Computed values

According to HSE06 hybrid DFT, Mg₂O₅W (space group Cmcm) has a theoretical largest energy gap near the Fermi level of 4.003 eV and a theoretical HOMO-LUMO gap of 4.003 eV.

At the DFT (PBEsol) level, AlN₂Ti (space group P3m1) shows a DOS within ~0.4 eV of E_F of 0.474 states/eV per atom.

At the r²SCAN+rVV10 level, the (100) facet of YInO₃ (yttrium indate) (space group Pnma) (film thickness 11.6 Å) shows an EA of 3.7 eV.

At the DFT (PBEsol) level, BaSi2-type strontium digermanide shows an E_form of -0.5 eV/atom.

According to DFT (PBEsol), a (010)-oriented β-silver gallate surface (film thickness 7.1 Å) has a surface energy γ of 1.1 J/m2.

At the HSE06 hybrid DFT level, a (112̄0)-oriented S₂SeTe₂Zn₅ surface (space group R3m) (film thickness 8.1 Å) shows a ⟨d_NN⟩ of 2.408 angstrom, a film thickness measured between the outermost atomic centers of 7.143 angstrom and a shortest interatomic distance of 2.263 angstrom.

According to HSE06 hybrid DFT, MgZn2-type BaMg₂ (remark: doubtful: it includes the strain energy of another functional's geometry) has an E_form of -0.1 eV/atom. When it is measured, the formation enthalpy is -6.4 kJ/mol (Laves phase).

At the PET-OMat-S (machine-learned potential) level, Au substituting for Pd in Hf4PdGa (space group P4/mcc) (1 in 4) shows a substitution energy E_sub of 0.4 eV.

At the HSE06 hybrid DFT level, Hᵢ⁰ in ordered In₀.₇₅Ga₀.₂₅N (space group I4̄2m) (simulation box of 32 atoms) shows a theoretical largest energy gap near the Fermi level of 0.765 eV and a theoretical HOMO-LUMO gap of 0.000 eV.

At the r2SCAN meta-GGA level, V_Zn⁰ (site 3 of 6) in MgO₇Zn₆ (space group R3m) (42-atom cell, μ_i = μ_i(pure element)) shows an E_form of 6.2 eV.

According to r2SCAN meta-GGA, a (100)-oriented CoFeHfSi₂ surface (space group I4̄m2) (film thickness 3.8 Å) has a surface energy γ of 2.2 J/m2.

According to HSE03, the (110) surface of Cr4Al (space group I4/m) (9.0 Å film) has a work function φ of 3.9 eV.

At the r²SCAN+rVV10 level, Sᵢ⁰ in ordered PbS₀.₅Se₀.₅ (space group Pmmm) (simulation box of 24 atoms) shows a theoretical largest energy gap near the Fermi level of 0.446 eV and a theoretical HOMO-LUMO gap of 0.446 eV. When undoped PbS0.5Se0.5 (alloy, Fm-3m) is measured, the band gap is 0.33 eV (300 K).

At the HSE06 hybrid DFT level, ordered Rb₀.₈K₀.₂F (space group Immm) shows a theoretical largest energy gap near the Fermi level of 7.598 eV and a theoretical HOMO-LUMO gap of 7.598 eV.

At the DD-PBE0 level, Co_Mg in CaIrO3-type magnesium metagermanate (on 1 of 6 sublattice sites) shows a theoretical largest energy gap near the Fermi level of 5.116 eV, a theoretical HOMO-LUMO gap of 5.116 eV, a total spin moment m_s of the cell of 3 μB and a largest atomic spin magnetic moment of 2.670 μB. Experiment gives undoped MgGeO3 (Pbca) an optical gap of 5.68 eV (polycrystal, 295 K, diffuse reflectance).

According to DFT-LDA, Y_Ca in CaNiO₃ (space group R3̄c) (on 1 of 8 sublattice sites) (remark: doubtful: it includes the strain energy of another functional's geometry) has a substitution energy E_sub of -3.8 eV.

At the MS1 level, Mo_W in Mn₄RuW (space group F4̄3m) (on 1 of 4 sublattice sites) (remark: doubtful: it includes the strain energy of another functional's geometry) shows a substitution energy E_sub of 0.1 eV.

At the TASK level, the (10-10) surface of MgLaCu2 (space group P63/mmc) (7.9 Å film) shows a work function φ of 2.4 eV.

According to AM05, Pt₄RhV₅ (space group P4/mmm) (remark: doubtful: it includes the strain energy of another functional's geometry) has an E_form of -0.5 eV/atom.

At the vdW-DF2 level, chalcopyrite cadmium silicon diarsenide shows a volume of 27 Å³/atom.

According to HSE06 hybrid DFT, I_Se (site 2 of 3) in Ba₆SSe₅ (space group C2/m) (on 1 of 15 sublattice sites) has a theoretical largest energy gap near the Fermi level of 2.801 eV and a theoretical HOMO-LUMO gap of 0.000 eV.

At the DFT (PBEsol) level, Bi₂NiPt (space group P3̄m1) shows a DOS within ~0.2 eV of E_F of 0.543 states/eV per atom and an average electron speed at the Fermi level of 7.436 10⁵ m/s.

At the DFT (PBEsol) level, Mo₃Ti (space group Cmmm) shows a DOS within ~0.2 eV of E_F of 0.883 states/eV per atom and an average electron speed at the Fermi level of 4.433 10⁵ m/s.

At the HSEsol level, a (110)-oriented NiRh₃ surface (space group Pmmm) (film thickness 6.5 Å) (remark: doubtful) shows a work function φ of 5.0 eV.

According to optPBE-vdW, a (112̄0)-oriented CoLaO₆Po surface (space group P312) (film thickness 10.4 Å) has a theoretical energy gap of 0.3 eV.

At the HISS level, a (100)-oriented slab of GeNi₅ (~11 Å thick, outermost Ni replaced by Pt) shows a theoretical energy gap of 0.0 eV.

According to r²SCAN+SOC, P_B in BIn₂LaRu₂ (space group P4/mmm) (on 1 of 4 sublattice sites) has a DOS within ~0.4 eV of E_F of 0.446 states/eV per atom.

At the DFT (PBEsol) level, a (100)-oriented CaGa₂NiRu surface (space group I4̄m2) (film thickness 6.2 Å) shows a DOS within ~0.2 eV of E_F of 0.606 states/eV per atom.

At the r2SCAN meta-GGA level, CNTaTi (space group R3m) shows a DOS within ~0.4 eV of E_F of 0.320 states/eV per atom.

At the revPBE0 level, Cd_Zn⁰ (site 1 of 2) in CdTe₃Zn₂ (space group C222₁) (simulation box of 24 atoms) shows a theoretical largest energy gap near the Fermi level of 2.741 eV and a theoretical HOMO-LUMO gap of 2.741 eV.

At the BEEF-vdW level, a (110)-oriented AgAl₅Ni₄ surface (space group P4/mmm) (film thickness 6.1 Å) shows a DOS within ~0.2 eV of E_F of 0.466 states/eV per atom.

According to HSE06 hybrid DFT, the (110) surface of MnIr2Al3 (space group P4/mmm) (8.3 Å film) has a DOS within ~0.2 eV of E_F of 0.350 states/eV per atom, a spin polarisation near the Fermi level of -17.49 % and a largest atomic spin magnetic moment of 4.403 μB.